| crystal | space group | system | functional | remark | result | measured |
|---|---|---|---|---|---|---|
| TaAu$_{2}$ | P6/mmm | - | PET-OMAD-S (machine-learned potential) | - | bulk modulus B$_{0}$ 213 GPa | - |
| InGa$_{2}$PBi$_{2}$ | P3m1 | - | r2SCAN | - | calculated density 6.514 g/cm^3; mean nearest-neighbour distance 2.601 Å; unit-cell parameter a 4.362 Å; c-axis length 10.88 Å; mean bond length between the Bi site and its 4 nearest neighbours 2.782 Å | - |
| LaAl$_{2}$C$_{2}$ | P$\bar{3}$m1 | - | PBEsol | - | bulk modulus B$_{0}$ 144 GPa | - |
| W$_{2}$SO$_{5}$ | P4mm | +0.5% biaxial strain in the (110) plane | r2SCAN+rVV10 | doubtful: it relaxed to a cell whose proportions differ from the given one's by over 8% | cell volume per atom 17.6 Å³ per atom | - |
| WNbMoAl | P4mm | - | LAK | doubtful | mean carrier speed at the Fermi energy 3.182 10⁵ m/s | - |
| LaTaO$_{4}$ | I4$_{1}$/a | +1.2% biaxial strain in the (001) plane | r2SCAN | without LO-TO splitting | highest-frequency Γ mode without LO–TO splitting 820 cm-1 | unstrained LaTaO4 (P21/c): highest zone-centre phonon 832 cm⁻¹ (polycrystal, 97.5% dense, infrared reflectivity fit) |
| WNi2 | Cmcm | - | r2SCAN | - | cell volume per atom 12.1 Å³ per atom | - |
| MgMn$_{3}$Se$_{3}$Te | P3m1 | - | MACE-MPA-0 (machine-learned potential) | not the ground state | C44 12.39 GPa; Hill-averaged Poisson ratio 0.352; v$_{L}$ (polycrystal) 3.873 km/s; polycrystalline transverse sound velocity 1.852 km/s; Debye temperature Θ$_{D}$ from the average sound velocity 203.8 K | - |
| Sc$_{4}$PSe$_{3}$ | Pm$\bar{3}$m | +2% biaxial strain in the (111) plane, other dimensions held | HSE03 | - | lowest zone-centre optic mode frequency (negative when imaginary) 77.81 cm-1 | - |
| Al$_{3}$BNP$_{3}$ | Cm | at 2 GPa | MACE-MPA-0 (machine-learned potential) | - | lowest zone-centre optic mode frequency (negative when imaginary) 104.9 cm-1 | - |
| ordered BeMgSe$_{1.5}$Te$_{0.5}$ | R3m | - | rSCAN | - | theoretical bandgap energy 1.65 eV | - |
| LiScNiSi | F-43m | -1.2% biaxial strain in the (001) plane | PBEsol | without LO-TO splitting | highest-frequency Γ mode without LO–TO splitting 473 cm-1 | - |
| Ti$_{4}$Ru | R$\bar{3}$m | - | r2SCAN | - | ΔE$_{f}$ -0.36 eV/atom | - |
| InAl$_{3}$N$_{3}$As | R3m | +0.75% biaxial strain in the (0001) plane | HSE06 | - | DOS near E$_{F}$ (about ±0.2 eV) 0.077 states/eV per atom; energy relative to the unstrained structure 1.428 meV per atom; average in-plane stress (σ$_{xx}$ + σ$_{yy}$)/2 (tensile > 0) 1.996 GPa | - |
| Ba$_{3}$ZrAl$_{2}$O$_{9}$ | P$\bar{3}$m1 | - | PBEsol | - | Debye temperature Θ$_{D}$ from the average sound velocity 494.8 K | - |
| CaAg$_{2}$Ge$_{2}$ | I4/mmm | +2% uniaxial strain along [110], other dimensions held | PET-MAD-S 1.6 (machine-learned potential) | - | lowest zone-centre optic mode frequency (negative when imaginary) 55.24 cm-1 | - |
| SrAg$_{2}$PbS$_{4}$ | I$\bar{4}$2m | +0.75% uniaxial strain along [100] | PET-MAD-S 1.6 (machine-learned potential) | - | energy relative to the unstrained structure 0.334 meV per atom; axial stress under uniaxial loading (tensile positive) 0.618 GPa | - |
| SrMg$_{2}$Sb$_{2}$O$_{8}$ | R$\bar{3}$ | - | PBEsol | - | cell volume per atom 13.2 Å³ per atom | - |
| WCu$_{2}$Ag | P4/mmm | on the lattice of WPd2Ag | r2SCAN+SOC | - | DOS near E$_{F}$ (about ±0.2 eV) 0.529 states/eV per atom; mean carrier speed at the Fermi energy 4.427 10⁵ m/s | - |
| ZrIr2In | Pmmm | - | r2SCAN | - | cell volume per atom 17.2 Å³ per atom | - |
| ordered In$_{0.8}$Ga$_{0.2}$P$_{0.2}$As$_{0.8}$ | Imm2 | -0.8% uniaxial strain along [010] | PBEsol | - | energy relative to the unstrained structure 0.424 meV per atom; axial stress under uniaxial loading (tensile positive) -0.632 GPa | - |
| BN | P-6m2 | -3% uniaxial strain along [1-100] | r2SCAN | - | theoretical bandgap energy 4.93 eV | unstrained BN (P-6m2): optical gap 6.04 eV (deep-UV cryogenic micro-photoluminescence of the exciton) |
| Li3BiS4 | I-42m | - | WC | - | ΔE$_{f}$ -0.75 eV/atom | - |
| ordered Mg$_{0.25}$Hg$_{0.25}$Zn$_{0.5}$Te | I$\bar{4}$ | - | r2SCAN | - | lowest zone-centre optic mode frequency (negative when imaginary) 38.00 cm-1; mean κ$_{lat}$ (T = 300 K) 2.488 W m-1 K-1; lattice contribution to the thermal conductivity normal to the c axis at room temperature 2.608 W m-1 K-1; c-axis lattice thermal conductivity at room temperature 2.248 W m-1 K-1; mean κ$_{lat}$ of the monoisotopic crystal at room temperature 2.522 W m-1 K-1 | - |